DFT results

crystal & symmetry & case & functional & result & experiment \\
\hline
Ga5AlB2N8 & P3m1 & at 3 GPa & r2SCAN meta-GGA & a-axis length 3.030 angstrom; c 19.79 angstrom; mass per unit volume 5.373 g/cm3; mean NN distance 1.783 angstrom & - \\
Mn$_2$Co$_3$NiAu$_2$N & Fmm2, orthorhombic & - & r2SCAN meta-GGA & a-axis length 7.391 angstrom; cell parameter along the b axis 7.782 angstrom; c 7.704 angstrom; mass per unit volume 11.29 g/cm3; mean NN distance 2.127 angstrom; d$_{min}$(Co–first shell) 1.976 angstrom & - \\
MgCdZn2S4 & R3m & +0.75% biaxial strain in the (0001) plane & r2SCAN meta-GGA & a-axis length 3.967 angstrom; c 38.64 angstrom; mass per unit volume 3.744 g/cm3; mean NN distance 2.381 angstrom; d$_{min}$(Zn–first shell) 2.327 angstrom; maximum first-shell Zn–neighbour separation r$_{max}$ 2.398 angstrom & - \\
InGaS$_3$ & P6$_1$, hexagonal & under biaxial strain of +2% in the (0001) plane & HSE06 hybrid DFT & a-axis length 6.927 angstrom; c 17.93 angstrom; mass per unit volume 3.755 g/cm3; mean NN distance 2.322 angstrom; d$_{min}$(In–first shell) 2.513 angstrom; maximum first-shell In–neighbour separation r$_{max}$ 2.670 angstrom & unstrained InGaS3 (hexagonal, P65): a = 6.6, c = 17.9 Å (single crystal, 100 K, single-crystal X-ray diffraction) \\
NiGeO2 & P1 & - & DFT (PBEsol) & a-axis length 4.274 angstrom; cell parameter along the b axis 4.817 angstrom; c 5.234 angstrom; mass per unit volume 5.975 g/cm3; mean NN distance 1.843 angstrom; d$_{min}$(O–first shell) 1.803 angstrom & - \\
Fe8Co3Pt2Ni3 & Amm2 & - & DFT (PBEsol) & a-axis length 2.590 angstrom; cell parameter along the b axis 5.129 angstrom; c 27.79 angstrom; mass per unit volume 10.71 g/cm3; mean NN distance 2.489 angstrom; d$_{min}$(Co–first shell) 2.436 angstrom & - \\
Sr$_2$W$_3$O$_8$ & C2/m, monoclinic & - & r2SCAN meta-GGA & a-axis length 12.33 angstrom; cell parameter along the b axis 5.864 angstrom; c 4.957 angstrom; mass per unit volume 8.167 g/cm3; mean NN distance 2.086 angstrom; interaxial angle β in the conventional cell 104.1 ° & - \\
Zr$_2$HfS$_2$Se$_4$ & P3m1, trigonal & under biaxial strain of -1.5% in the (0001) plane & r2SCAN+rVV10 & a-axis length 3.680 angstrom; c 18.40 angstrom; mass per unit volume 5.699 g/cm3; mean NN distance 2.616 angstrom; d$_{min}$(Hf–first shell) 2.537 angstrom; maximum first-shell Hf–neighbour separation r$_{max}$ 2.664 angstrom & - \\
C$_{14}$H$_{10}$N$_4$O$_4$ & P-1, triclinic & under 1 GPa & rVV10 & a-axis length 3.541 angstrom; cell parameter along the b axis 7.450 angstrom; c 11.93 angstrom; mass per unit volume 1.621 g/cm3; mean NN distance 1.149 angstrom & C14H10N4O4 (P-1): a = 3.684, b = 7.582, c = 12.451 Å (single crystal, 298 K, single-crystal X-ray diffraction, on the paper's own axes) \\
GaCoF$_6$ & R-3, rhombohedral & -1.5% [0001] uniaxial strain & r2SCAN meta-GGA & a-axis length 4.960 angstrom; c 13.03 angstrom; mass per unit volume 4.355 g/cm3; mean NN distance 1.897 angstrom; d$_{min}$(Ga–first shell) 1.895 angstrom; maximum first-shell Ga–neighbour separation r$_{max}$ 1.895 angstrom & - \\
Li$_2$SnGeS$_4$ & Cm, monoclinic & under biaxial strain of -0.5% in the (100) plane & HSE06 hybrid DFT & a-axis length 8.312 angstrom; cell parameter along the b axis 9.125 angstrom; c 5.918 angstrom; mass per unit volume 3.228 g/cm3; mean NN distance 2.330 angstrom; d$_{min}$(Li–first shell) 2.463 angstrom & - \\
Li$_7$Mg$_5$Ni$_4$Ag$_2$ & Cm, monoclinic & under biaxial strain of +0.5% in the (001) plane & r2SCAN meta-GGA & a-axis length 17.94 angstrom; cell parameter along the b axis 4.432 angstrom; c 7.498 angstrom; mass per unit volume 3.778 g/cm3; mean NN distance 2.608 angstrom; d$_{min}$(Ni–first shell) 2.547 angstrom & - \\
NbRu$_3$O$_8$ & C2/m, monoclinic & under 20 GPa & r2SCAN meta-GGA & a-axis length 8.597 angstrom; cell parameter along the b axis 6.020 angstrom; c 4.658 angstrom; mass per unit volume 7.221 g/cm3; mean NN distance 1.923 angstrom; d$_{min}$(Nb–first shell) 1.941 angstrom & - \\
Co$_2$NiCu$_3$Sn$_2$ & Pm, monoclinic & - & DFT (PBEsol) & a-axis length 4.634 angstrom; cell parameter along the b axis 4.223 angstrom; c 5.315 angstrom; mass per unit volume 9.651 g/cm3; mean NN distance 2.548 angstrom; interaxial angle β in the conventional cell 90.44 ° & - \\
C14H8Se2 & P21/c & at 3 GPa & HSE06+D3 & a-axis length 11.56 angstrom; cell parameter along the b axis 5.781 angstrom; c 7.549 angstrom; mass per unit volume 2.312 g/cm3; mean NN distance 1.222 angstrom; d$_{min}$(Se–first shell) 1.861 angstrom & C14H8Se2 (P21/c): a = 12.037, b = 6.025, c = 8.42 Å (on the paper's own axes) \\
Bi$_2$AsSe$_2$ & C2/m, monoclinic & - & r2SCAN+D3(BJ) & a-axis length 11.12 angstrom; cell parameter along the b axis 4.138 angstrom; c 13.06 angstrom; mass per unit volume 7.797 g/cm3; mean NN distance 2.660 angstrom; interaxial angle β in the conventional cell 112.7 ° & - \\